Simulation summary

Task: estimate the r²SCAN, averaged at 300 K result for BeLi2SiTe4 in I-4.
Answer: ⟨m_h*⟩ 0.55 m0

Task: estimate the a calculation of effective masses (r²SCAN on HSE06+D3's structure, without spin-orbit coupling) result for GaSeBr in Pmn2_1.
Answer: ⟨m_h*⟩ 1.17 m0, electron density-of-states effective mass 0.31 m0, lightest principal electron mass 0.21 m0, m*_e along the heaviest axis 0.44 m0, splitting between the lowest and next conduction bands at the conduction band minimum 0.63 eV and hole DOS mass 2.44 m0

Q: What does r²SCAN+rVV10, averaged at 300 K give for Zn2SeCl2 in P-4m2?
A: The ⟨m_h*⟩ is 0.71 m0.

Q: What does r²SCAN, averaged at 300 K give for PbZrO3 in Amm2?
A: The ⟨m_h*⟩ is 0.66 m0.

Task: estimate the a calculation of effective masses (r²SCAN on HSE06's structure, without spin-orbit coupling) result for NaInGe2O6 in C2/c.
Answer: ⟨m_h*⟩ 4.51 m0, electron density-of-states effective mass 0.34 m0, lightest principal electron mass 0.33 m0, m*_e along the heaviest axis 0.35 m0, splitting between the lowest and next conduction bands at the conduction band minimum 2.92 eV and hole DOS mass 7.33 m0

Q: What does a calculation of effective masses (r²SCAN on HSE06's structure, without spin-orbit coupling) give for AcGaO3 in Pm-3m?
A: The ⟨m_h*⟩ is 1.30 m0, the electron density-of-states effective mass is 0.28 m0, the lightest principal electron mass is 0.29 m0, the m*_e along the heaviest axis is 0.29 m0, the splitting between the lowest and next conduction bands at the conduction band minimum is 0.62 eV and the hole DOS mass is 12.28 m0.

Task: estimate the r²SCAN+rVV10, averaged at 300 K result for LaPS in P2_1/m.
Answer: ⟨m_h*⟩ 2.49 m0

Q: What does r²SCAN+rVV10, averaged at 300 K give for 2H β-gallium(II) selenide?
A: The ⟨m_h*⟩ is 0.38 m0.
In the lab, GaSe (P63/mmc) shows a hole mass of 0.8 m_e (hexagonal, in the basal plane).

Task: estimate the r²SCAN+rVV10, averaged at 300 K result for RhTeI in C2/m.
Answer: ⟨m_h*⟩ 1.30 m0

Q: What does r²SCAN+D4, averaged at 300 K give for AlGeTe in R-3m?
A: The ⟨m_h*⟩ is 0.37 m0.

Q: What does r²SCAN+rVV10, averaged at 300 K give for ScSCl in Pmmn?
A: The ⟨m_h*⟩ is 0.75 m0.

Task: estimate the r²SCAN+rVV10, averaged at 300 K result for CdHgGeSe4 in I-4.
Answer: ⟨m_h*⟩ 0.69 m0

Q: What does r²SCAN, averaged at 300 K give for ZnAsS3 in C2/m?
A: The ⟨m_h*⟩ is 0.83 m0.

Task: estimate the r²SCAN+D4, averaged at 300 K result for Mo2BTeSe4 in P3m1.
Answer: ⟨m_h*⟩ 1.20 m0

Q: What does r²SCAN, averaged at 300 K give for Cu2CdSiSe4 in I-4?
A: The ⟨m_h*⟩ is 1.00 m0.

Task: estimate the r²SCAN+rVV10, averaged at 300 K result for LiTaO3 in R-3c.
Answer: ⟨m_h*⟩ 2.424 m0

Q: What does r²SCAN+rVV10, averaged at 300 K give for Tl2FeGaSe4 in P-4m2?
A: The ⟨m_h*⟩ is 0.85 m0.

Q: What does a calculation of effective masses (r²SCAN on HSE06's structure, without spin-orbit coupling) give for InTe (indium monotelluride) in R-3m?
A: The ⟨m_h*⟩ is 0.41 m0, the electron density-of-states effective mass is 0.139 m0, the lightest principal electron mass is 0.136 m0, the m*_e along the heaviest axis is 0.17 m0, the splitting between the lowest and next conduction bands at the conduction band minimum is 1.20 eV and the hole DOS mass is 0.756 m0.
As measured, InTe (tetragonal, I4/mcm) has a hole mass of 0.26 m_e and an electron mass of 0.09 m_e.

Q: What does r²SCAN+rVV10, averaged at 300 K give for GaFe2AgTe4 in I-42m?
A: The ⟨m_h*⟩ is 0.88 m0.

Q: What does r²SCAN, averaged at 300 K give for Sr6Si2NH in R-3?
A: The ⟨m_h*⟩ is 0.41 m0.

Q: What does r²SCAN+rVV10, averaged at 300 K give for cubic CsSnCl3 in Pm-3m?
A: The ⟨m_h*⟩ is 0.09 m0.

Task: estimate the a calculation of effective masses (r²SCAN on HSE06's structure, without spin-orbit coupling) result for SnSrGeO5 in C2/c.
Answer: ⟨m_h*⟩ 3.34 m0, electron density-of-states effective mass 0.35 m0, lightest principal electron mass 0.34 m0, m*_e along the heaviest axis 0.38 m0, splitting between the lowest and next conduction bands at the conduction band minimum 2.73 eV and hole DOS mass 8.24 m0

Task: estimate the r²SCAN+rVV10, averaged at 300 K result for Rb2NaScCl6 in Fm-3m.
Answer: ⟨m_h*⟩ 2.13 m0

Q: What does r²SCAN, averaged at 300 K give for α-mercuric sulfide?
A: The ⟨m_h*⟩ is 2.00 m0.

Task: estimate the r²SCAN+rVV10, averaged at 300 K result for NbGaSr2O6 in I4/m.
Answer: ⟨m_h*⟩ 1.85 m0

Task: estimate the r²SCAN+rVV10, averaged at 300 K result for GaPSeS3 in P21/c.
Answer: ⟨m_h*⟩ 1.37 m0

Q: What does r²SCAN+rVV10, averaged at 300 K give for LiBaSb in P63/mmc?
A: The ⟨m_h*⟩ is 0.43 m0.

Task: estimate the r²SCAN+rVV10, averaged at 300 K result for Ga2InSe2S in P1.
Answer: ⟨m_h*⟩ 0.41 m0

Task: estimate the r²SCAN+rVV10, averaged at 300 K result for InSe (indium monoselenide) in C2/m.
Answer: ⟨m_h*⟩ 0.78 m0
In experiments on InSe (3-layer polytype, R3m), the hole mass is 0.73 m_e (in the basal plane, photoluminescence of acceptor levels).

Task: estimate the r²SCAN+rVV10, averaged at 300 K result for alpha-CsPbI3 in Pm-3m.
Answer: ⟨m_h*⟩ 0.15 m0

Task: estimate the r²SCAN, averaged at 300 K result for MnLiSb in R-3m.
Answer: ⟨m_h*⟩ 0.53 m0

Q: What does r²SCAN, averaged at 300 K give for SrTl2S2 in R-3m?
A: The ⟨m_h*⟩ is 0.40 m0.